Computed values

With HSEsol, we obtain for AsSeBr (P3m1) a strong-absorption edge at α = 10 × 10⁴ cm⁻¹ of 1.896 eV, an optical reflectance for 589 nm light of 38.21 %, a real part of the complex refractive index at 589 nm of 4.137, an Im(ñ) at 589 nm of 0.627, a real part of the complex refractive index at 193 nm of 0.716 and an Im(ñ) at 193 nm of 2.180.
Calculations on SnSc6GeS4 (C2/m) with r²SCAN yield a formation energy from the elements of -1.66 eV per atom.
With BEEF-vdW, we obtain for A15 V3Sn (Pm-3n) (-3.6% uniaxial strain along [111]) a mean atomic volume of 15.3 A^3/atom. In experiments on unstrained V3Sn (Pm-3n), the volume is 15.35 Å³/atom (diffraction).
With SG4, we obtain for VWIr10 (Imm2) a mean atomic volume of 14.0 A^3/atom.
Calculations on Mn2Co4AlGe (R-3m) with HSE (remark: doubtful) yield a mean atomic volume of 13.1 A^3/atom.
With GW (G0W0 from PBEsol), we obtain for rhombohedral S (R-3) a calculated energy gap of 3.82 eV. In the lab, S (Fddd) shows a band gap of 2.6 eV (300 K).
Calculations on MoZr2Hg (P4/mmm) with HSE (remark: doubtful: it includes the strain energy of another functional's geometry) yield a formation energy from the elements of -0.20 eV per atom.
Calculations on PtRu9 (P-6m2) ([1-100]–[11-20] shear strain: +3.6%) with r²SCAN yield an average nearest-neighbor distance of 2.621 Å, a minimum first-shell coordination distance d_min of Pt of 2.673 Å and a first-shell Pt bond distance (max.) of 2.784 Å.